DFT results

[LAK] Sr₂Hg₄CdTl in #166: density of states within about 0.2 eV of the Fermi level = 0.427 states/eV per atom
[DFT (LDA)] TaSiC₂ in #6: volume = 11.8 Å³ per atom
[rev-vdW-DF2] ordered PbSe₀.₂₅Te₀.₇₅ in #166, -3% uniaxial strain parallel to [11-20]: calculated band gap = 0.49 eV
[MACE-MPA-0 (machine-learned potential)] Mn3Co3Ga2 in R-3m: elastic constant C44 = 46.37 GPa
[DFT (PBE)] Pb₂HfNbO₆ in #87: density = 9.357 g/cm³, mean distance to the nearest neighbour = 2.179 Å, lattice constant a = 5.783 Å, lattice constant c = 8.296 Å, mean distance from the Nb site to its 6 nearest neighbours = 2.040 Å
[DFT (PBEsol)] ordered ZnTe₀.₇₅Se₀.₂₅ in #215 (remark: doubtful): static permittivity = 11.6
[DFT (PBE)] cubic PbTiO3 in Pm-3m: volume = 12.5 Å³ per atom [expt.: PbTiO3 (P4mm): volume 12.67 Å³/atom (158 K, diffraction)]
[GFN1-xTB (tight binding)] 27R-SiC in R3m, +3% biaxial strain in the (0001) plane: calculated band gap = 2.28 eV [expt.: unstrained SiC (4H, P63mc): band gap 3.26 eV (below 5 K)]
[DFT (PBEsol)] ordered Sn₀.₅GeSi₁.₅N₄ in #12, uniaxial ε_[100] = +3.6%, ε⊥ = 0: calculated smallest direct gap = 0.988 eV
[DFT (PBE)] SbIn₂Bi₃ in #187, -1.5% (10-10) biaxial strain (remark: doubtful): energy relative to the unstrained cell = 0.650 meV/atom
[optB88-vdW] ordered Hf₀.₅Zr₀.₅N in #123, +2.4% (001) biaxial strain: density of states within about 0.2 eV of the Fermi level = 0.324 states/eV per atom, mean Fermi velocity = 9.742 10⁵ m/s
[DFT (PBEsol)] ScAlIn₂O₆ in #146 (remark: doubtful): hole mass (harmonic mean over directions) = 2.461 m_e